First-principles data

Calculations on trigonal Mg5HgS3Te3 (#156) with PBEsol yield a calculated smallest direct gap of 0.292 eV. Calculations on zinc-blende GaN (F-43m) with PET-OMAD-S (machine-learned potential) yield a formation energy of -0.61 eV/atom. In experiments on GaN (P63mc), the formation enthalpy is -37.7 kcal/mol, or -0.817 eV/atom (standard heat of formation extracted from N2 equilibrium pressure curve, equilibrium N2 pressure). With HSEsol, we obtain for wurtzite AlN (P63mc) a calculated band gap of 5.32 eV. In the lab, it shows a band gap of 6.02 eV (wurtzite, 298 K). Calculations on monoclinic GdNiGe3 (#10) with PBE+U yield a volume of 18.6 Å³/atom. With PBE0@PBE, we obtain for triclinic Al5GaAs4Sb2 (#1) a calculated smallest direct gap of 2.170 eV. Calculations on trigonal Nb4CN3 (#164) with PBEsol yield a lattice constant a of 3.062 Å, a lattice constant c of 10.64 Å, a density of 8.182 g/cm³ and a mean distance to the nearest neighbour of 2.181 Å. Calculations on monoclinic Au9InSn2 (#3) (+3.6% isotropic strain within the (001) plane) with PBEsol (remark: doubtful) yield an energy relative to the unstrained cell of 12.29 meV/atom. With r2SCAN, we obtain for SnSi3 (R3m) a volume of 23.5 Å³/atom. Calculations on monoclinic ordered Sn0.25Si0.75O2 (#12) (-1% isotropic strain within the (010) plane) with HSE06@PBE yield a calculated smallest direct gap of 5.601 eV. With GFN1-xTB (tight binding), we obtain for monoclinic GaAl5P6 (#8) (+1% isotropic strain within the (100) plane) a volume of 21.8 Å³/atom. With HSE06, we obtain for a nanosheet of GeSnS2Se2 (isotropic in-plane strain of +1.2%) a calculated smallest direct gap of 1.206 eV. Calculations on hexagonal SrFCl (#194) with revPBE yield a formation energy of -3.30 eV/atom. Calculations on rhombohedral ordered PbS0.75Se0.25 (#166) (-3% biaxial (0001) strain at constant perpendicular cell length) with PET-OMat-S (machine-learned potential) yield an energy relative to the unstrained cell of 17.91 meV/atom and a mean in-plane stress, positive in tension of -3.711 GPa. With r2SCAN, we obtain for monoclinic MnSb2Se4 (#12) (non-spin-polarized) (remark: doubtful: it includes the strain energy of another functional's geometry) an energy relative to the ferromagnetic start of 2700 meV per Mn atom. With GW (G₀W₀@PBE), we obtain for trigonal ordered In0.25Ga0.75N (#156) a calculated band gap of 1.46 eV. In experiments on In0.25Ga0.75N (alloy, wurtzite, P63mc), the band gap is 2.71 eV (film, spectroscopic ellipsometry). Calculations on hexagonal SrZrSe3 (#194) with PET-OMAD-S (machine-learned potential) yield an elastic constant C11 of 66.77 GPa, an elastic constant C12 of 44.09 GPa, an elastic constant C13 of 19.43 GPa, an elastic constant C33 of 77.00 GPa and an elastic constant C44 of -28.97 GPa.